According to DFT-HSE06, Ba7HfZr6O21 (R-3) has a calculated energy band gap of 4.75 eV.
At the DFT-HSE06 level, CdSbAs (I212121) shows a calculated energy band gap of 0.45 eV.
At the DFT-HSE06 level, LaNaSnTe₃ (Imm2) shows a calculated energy band gap of 1.55 eV.
At the DFT-HSE06 level, AsF₆NO (P1) shows a calculated energy band gap of 5.11 eV.
At the DFT-HSE06 level, Ge₂H₆HgP₆Si₂₀ (R-3) shows a calculated energy band gap of 2.13 eV.
At the DFT-r2SCAN level, Fe₉Sb₈Ta₇ (F-43m) shows a calculated energy band gap of 0.26 eV.
According to rev-vdW-DF2, N₂O (Pnma) has a calculated energy band gap of 5.89 eV.
According to rev-vdW-DF2, Ca₂Cl₂Te₅ (Cmcm) has a calculated energy band gap of 0.00 eV.
According to DFT-HSE06, Ga4Ge3SiO8N4 (P2) has a calculated energy band gap of 4.01 eV.
According to DFT-r2SCAN, VRuB4 (Pmmn) has a calculated energy band gap of 0.00 eV.
According to DFT-HSE06, As₂Cs₅PSn (P2₁/c) has a calculated energy band gap of 1.27 eV.
At the B3LYP level, ordered In₀.₇₅Al₀.₂₅P (P-43m) shows a calculated energy band gap of 1.98 eV. Experiment gives In0.75Al0.25P (alloy, P63mc) a band gap of 2.05 eV (nanostructure, 300 K, cathodoluminescence).
According to DD-r2SCANH with spin-orbit coupling, F₅InOZn₂ (P2₁) has a calculated energy band gap of 5.56 eV.
At the r2SCAN+rVV10 level, K₂SbTl (Fm-3m) shows a calculated energy band gap of 1.00 eV.
According to DFT-HSE06, BeO₁₂W₆ (R3) has a calculated energy band gap of 2.80 eV.
According to HSE06+D3, CaCdSSe (R3m) has a calculated energy band gap of 3.02 eV.
According to DFT-HSE06, AlBe₂CuO₄ (P-3m1) has a calculated energy band gap of 3.69 eV.
According to DFT-HSE06, Au₄Ga₃O₈Rh (P6₃/mmc) has a calculated energy band gap of 1.10 eV.
At the DFT-HSE06 level, AgGaP₄SiSn (I-4) shows a calculated energy band gap of 1.03 eV.
According to r2SCAN+rVV10, CdCl₆ErRb (P312) (remark: 4f levels left out) has a calculated energy band gap of 4.95 eV.
At the DFT-r2SCAN level, PZr (Fm-3m) shows a calculated energy band gap of 0.00 eV.
According to r2SCAN+rVV10, AlBCMgO₆ (P2/c) has a calculated energy band gap of 5.18 eV.
According to DFT-HSE06, O₆PbSn₂ (P4₂/mnm) has a calculated energy band gap of 1.69 eV.
According to DFT-HSE06, Ga2AlP3 (Pmma) has a calculated energy band gap of 1.14 eV.